{"compound": "Hf5Pb", "space_group": "Cmmm", "method": "TM", "density of electronic states g(E) within roughly 0.2 eV on either side of the Fermi level [states/eV per atom]": 0.853}
{"compound": "TiPtSn intermetallic", "space_group": "P6₃/mmc, hexagonal", "system": "in the unit cell of TiPtAl", "method": "WC", "density of electronic states g(E) within roughly 0.2 eV on either side of the Fermi level [states/eV per atom]": 0.708}
{"compound": "Ti₂MnIr₂PdAl₂", "space_group": "P4̄m2, tetragonal", "system": "+2.4% biaxial strain parallel to (001)", "method": "TM", "density of electronic states g(E) within roughly 0.2 eV on either side of the Fermi level [states/eV per atom]": 0.350}
{"compound": "iron hemiboride", "space_group": "I4/mcm, tetragonal", "method": "TM", "density of electronic states g(E) within roughly 0.2 eV on either side of the Fermi level [states/eV per atom]": 0.661, "near-EF spin polarization [%]": -15.70, "highest spin magnetic moment among all atomic sites [μB]": 1.927, "experiment": "ordered moment 1.9 μB (tetragonal CuAl2-type, for Fe)"}
{"compound": "Pd4Cu3Ga", "space_group": "I4/mmm", "method": "PBEsol", "density of electronic states g(E) within roughly 0.2 eV on either side of the Fermi level [states/eV per atom]": 0.251}
{"compound": "Ca₃LaTe₄ (calcium lanthanum telluride)", "space_group": "Cmmm, orthorhombic", "method": "r2SCAN-L", "density of electronic states g(E) within roughly 0.2 eV on either side of the Fermi level [states/eV per atom]": 0.342}
{"compound": "MgIrSn2", "space_group": "Cmcm", "system": "+1.5% uniaxial strain along [001]", "method": "PBEsol", "density of electronic states g(E) within roughly 0.2 eV on either side of the Fermi level [states/eV per atom]": 0.284, "strain energy [meV atom⁻¹]": 1.659, "uniaxial stress σ (positive in tension) [GPa]": 1.856}
{"compound": "Zn₄Sb₂S", "space_group": "I4/mmm, tetragonal", "method": "PBEsol", "density of electronic states g(E) within roughly 0.2 eV on either side of the Fermi level [states/eV per atom]": 0.383}
{"compound": "Cr₃Pt₅ intermetallic", "space_group": "P4/mmm, tetragonal", "system": "in the unit cell of V₃Pt₅", "method": "r2SCAN+rVV10", "density of electronic states g(E) within roughly 0.2 eV on either side of the Fermi level [states/eV per atom]": 0.973, "near-EF spin polarization [%]": 57.32, "highest spin magnetic moment among all atomic sites [μB]": 2.897}
{"compound": "TiNi₂Ga intermetallic", "space_group": "P4/mmm, tetragonal", "system": "-0.8% biaxial strain parallel to (001)", "method": "PBEsol", "density of electronic states g(E) within roughly 0.2 eV on either side of the Fermi level [states/eV per atom]": 0.794, "average Fermi velocity [10⁵ m/s]": 2.839, "strain energy [meV atom⁻¹]": 1.277, "half-trace of the in-plane stress tensor (compression negative) [GPa]": -1.736}
{"compound": "Ca₂MgHgP₄ (calcium magnesium mercury phosphide)", "space_group": "I4̄m2, tetragonal", "method": "PBEsol", "density of electronic states g(E) within roughly 0.2 eV on either side of the Fermi level [states/eV per atom]": 0.195}
{"compound": "Ni₂CoAl₃ intermetallic", "space_group": "Cmmm, orthorhombic", "system": "in the unit cell of Ru₂CoAl₃", "method": "r2SCAN", "density of electronic states g(E) within roughly 0.2 eV on either side of the Fermi level [states/eV per atom]": 0.349, "near-EF spin polarization [%]": -15.16, "highest spin magnetic moment among all atomic sites [μB]": 1.220}